First-principles data

## zinc-blende Si0.5Ge0.5 (F-43m, No. 216), +0.75% uniaxial deformation along [110]
SevenNet-l3i5 (machine-learned potential) results
lowest optical phonon at the zone centre (negative if imaginary): 334.2 cm⁻¹

## tetragonal Ge2Si (I-4m2, No. 119)
r2SCAN results
volume: 21.8 Å³/atom

## tetragonal LuFeNO (P4/mmm, No. 123)
PET-OMat-S (machine-learned potential) results
volume: 12.2 Å³/atom

## ScSnSbTe4 (R3m), -2% uniaxial strain along [0001]
r²SCAN+rVV10 results
remark: without LO-TO splitting
highest zone-center phonon: 229 cm-1

## tetragonal Ni5GeGa (P4/mmm, No. 123)
AM05 results
density of states within about 0.2 eV of the Fermi level: 0.966 states/eV per atom

## orthorhombic calcium copper oxide (Ca2CuO3) (Immm, No. 71), +1.5% uniaxial deformation along [001]
LDA results
calculated band gap: 0.00 eV
lab value: unstrained Ca2CuO3 (Immm): band gap = 1.7 eV (electron spectroscopy)

## monoclinic scandium titanium oxide (Sc4TiO8) (C2/m, No. 12), +1.5% (010) biaxial strain, out-of-plane dimension fixed
PBEsol results
energy relative to the unstrained cell: 4.878 meV/atom
mean in-plane stress, positive in tension: 4.208 GPa

## tetragonal MgSeO4 (I-4, No. 82)
HSE06 results
volume: 19.3 Å³/atom